## Zn2SeTe (R3m), +3% uniaxial strain along [0001]
PBEsol results
strain-induced change in total energy: 5.926 meV/atom
σ (uniaxial, tension positive): 2.615 GPa

## CaMgCl$_2$Br$_2$ (#8)
LDA results
orientationally averaged effective hole mass (harmonic average): 0.916 m_e

## K5Cl4I (P4/mmm)
PBEsol results
remark: doubtful: it includes the strain energy of another functional's geometry
formation energy per atom: -1.8 eV per atom

## Ga2Al2Sb3As (R3m), +0.5% biaxial strain in the (11-20) plane
HSE06 results
remark: doubtful: it includes the strain energy of another functional's geometry
strain-induced change in total energy: 3.446 meV/atom

## YScAlN3 (P3m1), +1.2% uniaxial strain along [1-100]
LDA results
volume: 11 Å^3/atom

## AlY$_2$BN$_4$ (#6)
PBEsol results
volumetric mass density: 5.076 g/cm^3
average nearest-neighbour interatomic distance: 1.854 Å
cell parameter a: 3.412 Å
b-axis lattice constant: 3.713 Å
unit-cell parameter c: 7.050 Å
lattice angle β of the conventional cell: 95.73 deg

## boehmite (HAlO$_2$) (#36), ε$_{biax}$ = +0.8% in the (010) plane
PBE+D3(BJ) results
static dielectric constant κ: 8

## GaIn$_5$NAs$_5$ (#8), uniaxial strain ∥ [001]: +1.5%
HSE06 results
remark: doubtful: the step to a band edge, which was taken from another method's bands, may not hold here
computed band gap: 0.0 eV

## MnWB$_8$ (#10), in the CrMnB$_8$ lattice
WC results
total magnetic moment per atom: 0.1 μB/atom

## wurtzite ZnO (P63mc), +1% uniaxial strain along [0001]
PBE results
strain averaged over the two transverse directions: -0.313 %

## 2H-gallium phosphide, uniaxial strain ∥ [1$\bar{1}$00]: +0.5%
TASK results
remark: doubtful
conduction-band effective mass: 0.32 m_e
measured: GaP (F-43m): electron mass 0.25 m_e (n-type, cyclotron mass, B along [100], pulsed-field cyclotron resonance)

## Cu$_3$NbLi$_4$O$_8$ (#12), ε$_{biax}$ = +1.5% in the (001) plane
PBEsol results
cell parameter a: 10.90 Å
b-axis lattice constant: 5.773 Å
unit-cell parameter c: 5.697 Å
volumetric mass density: 4.738 g/cm^3
average nearest-neighbour interatomic distance: 1.990 Å
shortest O–neighbor distance in the first coordination shell: 1.919 Å

## Ge$_7$Sn (#156), ε$_{biax}$ = +1.5% in the (0001) plane
HSE03 results
remark: doubtful: the step to a band edge, which was taken from another method's bands, may not hold here
computed band gap: 0.0 eV
measured: Ge7Sn (alloy, Fd-3m): band gap 0.44 eV (film, 295 K, micro-photoluminescence peak of the direct band-edge emission)

## TiHfSnPbO$_6$ (#216)
HSE06 results
remark: doubtful: the step to a band edge, which was taken from another method's bands, may not hold here
computed band gap: 3.6 eV

## C (carbon), 2D sheet, in-plane uniaxial ε = +4%, ⊥ shortest lattice translation, other dimensions kept constant
LCBOP (force field) results
remark: without LO-TO splitting
highest phonon wavenumber at q = 0 (without LO–TO splitting): 1445 1/cm

## NbPBr (#187)
PBE results
remark: doubtful
mean density of states in a window of roughly ±0.2 eV centred on E$_F$: 0.396 states/eV per atom